Simulation summary

According to DFT-LDA, lanthanum yttrium oxide (LaYO3) (space group P-3m1, #164) ((0001)-plane biaxial strain: +2.4%) (remark: without LO-TO splitting) has an ω_max(Γ) of 558 cm-1.
At the DFT (PBEsol) level, wurtzite InN (space group P63mc) shows an average volume per atom of 15 Å^3/atom. In the lab, it shows a volume of 15.39 Å³/atom (diffraction).
According to r2SCAN meta-GGA, Zr2HfO6 (space group I4/mmm) has an average volume per atom of 11 Å^3/atom.
According to MACE-MPA-0 (machine-learned potential), cubic Laves phase SrIr2 ((001)-plane biaxial strain: +2%) has an energy relative to the unstrained structure of 9.858 meV atom⁻¹ and an average in-plane stress (tensile positive) of 3.957 GPa.
According to EAM (force field), L12 TaCo3 (space group Pm-3m, #221) has a polycrystalline P-wave velocity of 5.265 km/s, an isotropic aggregate VS of 2.599 km/s and a Debye temperature (elastic) of 376.0 K.
At the DFT (PBEsol) level, ordered Hf0.5Ti0.5N (space group Pmmn, #59) ((001)-plane biaxial strain: +3%) shows an a-axis lattice constant of 3.187 Å, a unit-cell edge length b of 4.503 Å, a lattice parameter c of 6.045 Å, a theoretical density of 9.739 g/cm^3, an average nearest-neighbor distance ⟨dNN⟩ of 2.171 Å and a minimum first-shell distance around Ti of 2.142 Å.
According to r2SCAN meta-GGA, B2 rhodium aluminide (remark: without LO-TO splitting) has an ω_max(Γ) of 293 cm-1.
According to PET-OMAD-S (machine-learned potential), Se4 Sn1 Zr1 (space group P-4m2, #115) (at 3 GPa) has an average volume per atom of 23 Å^3/atom.